BaSr3Si4O12 (C2) by HSE06 hybrid DFT -> theoretical minimum vertical gap between the valence and conduction bands 6.32 eV, theoretical energy gap including spin-orbit interaction 6.32 eV
rhombohedral Sr2Ca(PO4)2 (R-3m) by HSE06 hybrid DFT -> theoretical minimum vertical gap between the valence and conduction bands 7.58 eV
tetragonal CuCdF4 (I4/mcm) by HSE06 hybrid DFT -> theoretical minimum vertical gap between the valence and conduction bands 5.49 eV
Cu5O2(AsO4)2 (P-1) by HSE06 hybrid DFT -> theoretical minimum vertical gap between the valence and conduction bands 3.40 eV, ρ_calc 5.16 g/cc, formation energy with respect to competing phases 3 meV/atom
monoclinic Ca4MnO5 (C2/m) by r2SCAN+U -> theoretical minimum vertical gap between the valence and conduction bands 3.46 eV
icosahedral boron arsenide (B6As) by HSE06 hybrid DFT -> theoretical minimum vertical gap between the valence and conduction bands 3.55 eV [measured: B6As (R-3m): smallest direct gap = 3.46 eV (film, room-temperature spectroscopic ellipsometry)]
orthorhombic AgSbTe (Pnma) by HSE06 hybrid DFT -> theoretical minimum vertical gap between the valence and conduction bands 0.15 eV, theoretical energy gap including spin-orbit interaction 0.00 eV
Y2Mn2O7 (Fd-3m) by HSE06 hybrid DFT -> theoretical minimum vertical gap between the valence and conduction bands 2.78 eV, ρ_calc 5.52 g/cc, formation energy with respect to competing phases -21 meV/atom